Simulation summary

Calculations on V5RhSi2 (P-4m2) (on the lattice of V5RhGa2) with SOGGA yield a density of states within about 0.2 eV of the Fermi level of 0.741 states/eV per atom.
With CHGNet 0.3.0 (machine-learned potential), we obtain for MgRh2In (Fm-3m) a lowest optical phonon at the zone centre (negative if imaginary) of 70.37 cm⁻¹.
Calculations on MgSn2Se2Te (P3m1) with PET-OMAD-S (machine-learned potential) yield a bulk modulus of 49 GPa.
Calculations on Ba2Bi3 (Immm) (+1% biaxial strain in the (001) plane) with DFT-HSE06 yield a volume of 40 Å³/atom. In the lab, unstrained Ba2Bi3 (Immm) shows a volume of 38.43 Å³/atom (293 K, diffraction).
With r2SCAN+rVV10, we obtain for Co4AlIn2Ge (Pmmm) (+1.5% biaxial strain in the (001) plane) a density of states within about 0.2 eV of the Fermi level of 0.424 states/eV per atom, a spin polarisation near the Fermi level of -1.01 %, a largest spin moment on one atom of 0.935 μB, an energy relative to the unstrained cell of 5.370 meV/atom and a mean in-plane stress, positive in tension of 4.047 GPa.
Calculations on KNa2PO3S (Cm) with DFT-PBEsol yield a bulk modulus of 36 GPa.
With DFT-HSE06, we obtain for Ir2ZnAl (P4/mmm) a density of states within about 0.2 eV of the Fermi level of 0.184 states/eV per atom, a mean Fermi velocity of 11.37 10⁵ m/s, a shear modulus (Hill average) of 127.7 GPa, a Young's modulus (Hill average) of 325.3 GPa, an elastic constant C11 of 400.5 GPa and an elastic constant C12 of 161.5 GPa.
Calculations on ordered Hf0.2Zr0.8Se2 (P-3m1) (+3% uniaxial strain along [11-20]) with rVV10 yield a volume of 26 Å³/atom.
Calculations on Ca6PtO8 (Fm-3m) with DFT-PBEsol yield a bulk modulus of 112 GPa.
Calculations on B2PSb (R3m) with DFT (LDA) yield a volume of 14 Å³/atom.
With DFT (LDA), we obtain for LiH (R3m) a calculated band gap of 2.9 eV.
With DFT-PBEsol, we obtain for ZrPd3B (Pm-3m) a density of states within about 0.2 eV of the Fermi level of 0.937 states/eV per atom, an elastic constant C11 of 298.3 GPa, an elastic constant C12 of 136.0 GPa and an elastic constant C44 of -10.91 GPa.